BEEF-vdW run on hexagonal GdAgGe in P-62m finished: formation energy = -0.61 eV per atom
SCAN run on α-GeTe in R3m finished: formation energy = -0.04 eV per atom; vs experimental value: formation enthalpy = -49.5 kJ/mol (powder, 298 K)
MS2 run on CdI2-type MnI2 finished: formation energy = -0.59 eV per atom; vs experimental value: formation enthalpy = -242.7 kJ/mol (298 K)
DFT-HSE06 run on full-Heusler Co2FeSi finished: formation energy = -0.48 eV per atom; vs experimental value: formation enthalpy = -154 kJ/mol (powder, 298 K, high-temperature direct synthesis calorimetry)